First-principles data

| Compound | Space group | System | Functional | Remark | Result | expt. |
|---|---|---|---|---|---|---|
| Sn2Pb3Se2Te3 | R3m | - | PBEsol0 | - | theoretical direct gap Eg,dir 0.950 eV | - |
| BaSr4N2O2 | C2/m | - | DFT (PBEsol) | - | theoretical direct gap Eg,dir 0.614 eV | - |
| NaIn2GaCl4 | P2/m | - | GW (G₀W₀@r²SCAN) | - | theoretical direct gap Eg,dir 2.693 eV | - |
| Cu2ZnSnS2Se2 | C2 | - | HSE06 hybrid DFT | - | theoretical direct gap Eg,dir 0.978 eV; orientationally averaged effective hole mass (harmonic average) 0.315 mₑ | - |
| Ba4N2HI | R-3m | - | r²SCANh | - | theoretical direct gap Eg,dir 2.020 eV | - |
| Mg2Si2P3Sb | C2 | on the lattice of Mg2Si2P3As | DD-r²SCANH | - | theoretical direct gap Eg,dir 1.609 eV | - |
| Cs3KH4O4 | P1 | - | evGW@r²SCAN | - | theoretical direct gap Eg,dir 6.933 eV | - |
| MgBeSe2 | Cm | - | HSE06 hybrid DFT | - | theoretical direct gap Eg,dir 3.877 eV; orientationally averaged effective hole mass (harmonic average) 0.482 mₑ | - |
| RbAlO2 | I-42d | - | HSE06 hybrid DFT | - | theoretical direct gap Eg,dir 5.607 eV | - |
| InGa3As4 | Pmm2 | - | r²SCANh | - | theoretical direct gap Eg,dir 1.097 eV | In0.25Ga0.75As (alloy, F-43m): band gap 1.18 eV (film, strained on GaAs, optical measurement) |
| BaSrAg2S2Se | Cm | under 3 GPa pressure | HLE17 | - | theoretical direct gap Eg,dir 1.915 eV | - |
| Cs2CdO2 | I4/mmm | lattice parameters set to Rb2CdO2 values | HSE06 hybrid DFT | - | theoretical direct gap Eg,dir 3.208 eV | - |
| Cs2AgInCl6 double perovskite | - | - | AK13 | - | theoretical direct gap Eg,dir 2.078 eV | - |
| Au2ZnSnS3Te | Cm | - | HSE06 hybrid DFT | doubtful | theoretical direct gap Eg,dir 0.488 eV | - |
| CuBS2 | I-42d | +1.5% uniaxial strain along [001] | AK13 | - | theoretical direct gap Eg,dir 2.542 eV | unstrained CuBS2 (I-42d): band gap 3.61 eV (powder, UV-Vis diffuse reflectance) |
| GaBr2I | C2/m | under 2 GPa pressure | HSE06+D3 | - | theoretical direct gap Eg,dir 3.849 eV | - |
| NaLi2F3 | I4/mmm | - | evGW@r²SCAN | - | theoretical direct gap Eg,dir 11.84 eV | - |
| La4Sc2O9 | P-3m1 | - | HSE06 hybrid DFT | - | theoretical direct gap Eg,dir 4.570 eV | - |
| SrAlGaB2O7 | R3 | -1.5% biaxial strain in the (0001) plane | HSE06 hybrid DFT | - | theoretical direct gap Eg,dir 6.152 eV; strain energy per atom 3.720 meV/atom; mean biaxial stress (tension positive) -2.780 GPa | - |
| Cs2La2ZnCdSe6 | Amm2 | on the lattice of Cs2La2ZnCdTe6 | HSE06 hybrid DFT | - | theoretical direct gap Eg,dir 2.836 eV | - |
| Mg3Cd2HgTe6 | P3m1 | - | r²SCAN+SOC | - | theoretical direct gap Eg,dir 0.699 eV | - |
| rocksalt CaTe | Fm-3m | +3% (110) biaxial strain | PBE0 | - | theoretical direct gap Eg,dir 3.915 eV | - |
| CaAl2Si2O8 | P-3 | - | DFT-LDA | - | theoretical direct gap Eg,dir 4.993 eV | - |
| B3N2P | I-4m2 | under 3 GPa pressure | r2SCAN meta-GGA | - | theoretical direct gap Eg,dir 1.962 eV | - |